crystal & space group & case & functional & result & measured \\
\hline
Pd5SnSe2 & - & Mn incorporated on the Pd sublattice (10-fold site) in a sheet, sublattice concentration 1/20 & DFT (r2SCAN) & a-axis lattice constant 4.036 Å; thickness between the outermost atoms 6.901 Å; average bond length at the dopant site (2 nearest neighbors) 2.457 Å; per-atom area change ΔA/A_0 0.283 % & - \\
In5P3S3 & Pm & Se substituting for P (site 2 of 2), 1 in 9 & DFT (r2SCAN) & a-axis lattice constant 4.132 Å; b 12.37 Å; cell parameter along the c axis 5.883 Å; average bond length at the dopant site (4 nearest neighbors) 2.720 Å; lattice volume change on a per-atom basis 2.125 % & - \\
Na2ScAgF6 & R3 & - & DFT (r2SCAN) & a-axis lattice constant 5.718 Å; cell parameter along the c axis 14.99 Å & - \\
Ag3TeS3 & P21/m & P incorporated on the S sublattice (site 3 of 3), sublattice concentration 1/12 & DFT (r2SCAN) & a-axis lattice constant 8.034 Å; b 4.768 Å; cell parameter along the c axis 8.570 Å; average bond length at the dopant site (4 nearest neighbors) 2.471 Å; lattice volume change on a per-atom basis -0.280 % & - \\
ordered Ga0.5Al0.5As & P1 & Ge incorporated on the As sublattice (site 1 of 6), sublattice concentration 1/12 & DFT (PBEsol) & a-axis lattice constant 4.022 Å; b 6.912 Å; cell parameter along the c axis 10.66 Å; average bond length at the dopant site (4 nearest neighbors) 2.446 Å; lattice volume change on a per-atom basis 0.301 % & - \\
Mg15Y & P-6m2 & Li incorporated on the Mg sublattice (site 5 of 5), sublattice concentration 1/30 & DFT (r2SCAN) & a-axis lattice constant 6.490 Å; cell parameter along the c axis 10.27 Å; average bond length at the dopant site (12 nearest neighbors) 3.204 Å; lattice volume change on a per-atom basis -0.291 % & - \\
SrYCr2O8 & I-4m2 & Co substituting for Cr (site 2 of 2), 1 in 6 & DFT (r2SCAN) & a-axis lattice constant 7.345 Å; cell parameter along the c axis 6.337 Å; average bond length at the dopant site (4 nearest neighbors) 1.785 Å; lattice volume change on a per-atom basis 1.546 % & - \\
HfZrTiNi4As4 & Pm & - & DFT (r2SCAN) & a-axis lattice constant 6.295 Å; b 3.756 Å; cell parameter along the c axis 7.165 Å & - \\
Cd2Hg2SSe3 & P3m1 & Te incorporated on the S sublattice, sublattice concentration 1/4 & DFT (r2SCAN) & a-axis lattice constant 4.340 Å; cell parameter along the c axis 14.16 Å; average bond length at the dopant site (4 nearest neighbors) 2.796 Å; lattice volume change on a per-atom basis 1.965 % & - \\
Ti3Al & P63/mmc & - & DFT (r2SCAN) & a-axis lattice constant 5.753 Å; cell parameter along the c axis 4.623 Å & a = 5.768, c = 4.642 Å (300 K, diffraction) \\
Ru2Al3 & I4/mmm & Cd incorporated on the Ru sublattice, sublattice concentration 1/10 & DFT (r2SCAN) & a-axis lattice constant 3.093 Å; cell parameter along the c axis 14.48 Å; average bond length at the dopant site (14 nearest neighbors) 2.865 Å; lattice volume change on a per-atom basis 2.445 % & - \\
AlGeP & P3m1 & In substituting for Ge (next to 1 Al and 3 Ge), 1 in 8 & DFT (r2SCAN) & a-axis lattice constant 3.924 Å; cell parameter along the c axis 9.790 Å; average bond length at the dopant site (4 nearest neighbors) 2.577 Å; lattice volume change on a per-atom basis 2.004 % & - \\
Ba3PAs & Cmmm & - & DFT (r2SCAN) & a-axis lattice constant 10.77 Å; b 15.87 Å; cell parameter along the c axis 4.567 Å & - \\
Cu3Au-type PdCu3 & - & Li incorporated on the Pd sublattice, sublattice concentration 1/8 & DFT (PBEsol) & a-axis lattice constant 3.646 Å; average bond length at the dopant site (12 nearest neighbors) 2.556 Å; lattice volume change on a per-atom basis -0.638 % & - \\
RbK2P & Fm-3m & - & DFT (r2SCAN) & a-axis lattice constant 7.986 Å & - \\
YSc4AlN6 & C2/m & - & DFT (r2SCAN) & a-axis lattice constant 10.04 Å; b 4.552 Å; cell parameter along the c axis 6.381 Å; ρ_calc 4.554 g/cm³; mean nearest-neighbour (NN) spacing 2.194 Å; lattice parameter β (conventional cell) 108.3 degrees & - \\